DFT results

Bi2 Br7 Rb1(010) (P1̄), 9.1 Å thin film by HISS -> calculated VBM–CBM gap 4.06 eV
Cd1 Mg2 O8 Zn5 (Pm) by DFT-HSE06 -> calculated VBM–CBM gap 2.39 eV
Ge1 S1 Sn1 Te1 (Pm) by DFT (LDA) -> enthalpy of formation -0.24 eV/atom
MoSi2-type Ti2Pd (I4/mmm), (101) surface, 8.8 Å film by AM05 (remark: doubtful: it includes the strain energy of another functional's geometry) -> γ_surf 2.39 J/m2
As1 Bi3 Se3(010) (P2₁/m), 8.4 Å thin film by DFT-PBEsol -> calculated VBM–CBM gap 0.52 eV
HfZr3MoC5 (R3m), O substituting for C (site 3 of 5), 1 in 15 by DFT-r2SCAN -> energy of substitution -4.39 eV
Ge1 Mn2 Se4(101) (I4̄2m), 10.1 Å thin film by DFT-r2SCAN (remark: not the ground state) -> γ_surf 0.36 J/m2
Rh1 Sn1 Zr1 (P6̄2c), Pb_Sn, 1-in-12 replacement by DFT-PBEsol -> energy of substitution 0.97 eV
Sr2Zn2GeSn (P-6m2), Al substituting for Ge, 1 in 4 by PET-OMat-S (machine-learned potential) -> energy of substitution 0.94 eV
Fe2Co2Al (R-3m) by DFT (LDA) -> magnetic moment 1.41 μB/atom
Nb1 O6 Ra2 V1 (I4/mmm) by DFT-HSE06 (remark: not the ground state) -> maximum spin magnetic moment on a single atom 1.622 μ_B
Ge1 La1 Ti1 (P4/nmm) by HSE12s -> calculated VBM–CBM gap 0.00 eV
Na2PSe3 (Cmce) by DFT-PBEsol -> lattice parameter a 11.68 angstrom, unit-cell edge length b 13.12 angstrom, cell parameter along the c axis 7.965 angstrom; vs observed: a = 11.836, b = 13.311, c = 8.061 Å (on the paper's own axes)
Ta1 Ti1 W4 (Cmmm), Sc_Ti, 1-in-6 replacement by DFT-HSE06 -> DOS within ~0.4 eV of EF 0.609 states/eV per atom
La2 Rh2 Zn1(001) (C2/c), 11.5 Å thin film by HISS (remark: doubtful: it includes the strain energy of another functional's geometry) -> γ_surf 1.24 J/m2
Pt2 Se2 Y7 (Imm2) by MACE-MPA-0 (machine-learned potential) -> Voigt–Reuss–Hill shear modulus 30.64 GPa, Hill-averaged Young's modulus 80.03 GPa, ν_VRH 0.306, longitudinal wave velocity of the polycrystalline aggregate 3.989 km/s, polycrystalline transverse sound velocity 2.109 km/s, elastic-constant Debye temperature TD 238.0 K
Mg2PdBi (P4/mmm), neutral Pd vacancy, 32-atom cell, from the pure elements by DFT-r2SCAN -> E_f 1.48 eV
B4 Cr2 V1 W3 (C2) by r²SCAN+SOC -> DOS within ~0.4 eV of EF 0.498 states/eV per atom
Al5 Co1 Ni2 Ru2 (P4/mmm) by DFT-r2SCAN (remark: doubtful) -> DOS within ~0.2 eV of EF 0.388 states/eV per atom
SnSi3CGe3 (Pmm2), neutral C vacancy, 32-atom cell by DFT-r2SCAN -> DOS within ~0.4 eV of EF 0.212 states/eV per atom
Ti2WNi (P4/mmm), (110) surface, 4.4 Å film by MACE-MPA-0 (machine-learned potential) -> γ_surf 2.07 J/m2
Rb2CuAgZn2S4 (C2/m) by DFT-PBEsol (remark: doubtful) -> direction-averaged hole mass mh (harmonic mean) 0.763 m_0
Al3 As3 Ga1 P1 (P3m1), Ge_P, 1-in-4 replacement by MACE-MPA-0 (machine-learned potential) -> energy of substitution 1.60 eV
Ni1 Ti3(001) (Cmcm), 4.1 Å thin film by vdW-DF2 -> WF 4.15 eV